DFT results

Crystal & Functional & Result & expt. \\
\hline
magnetoplumbite (PbFe$_{12}$O$_{19}$) & B3LYP & calculated electronic band gap 2.82 eV & band gap = 2.3 eV \\
GdFeO3-type BaZrS$_{3}$ & PBE & cell volume per atom 25.3 Å3/atom & - \\
KTP-type RbTiO(PO$_{4}$) & PBE & cell volume per atom 14.4 Å3/atom & volume = 14.00 Å³/atom (diffraction) \\
alpha-Zr & r2SCAN & bulk elastic modulus 95 GPa & bulk modulus = 89.8 GPa \\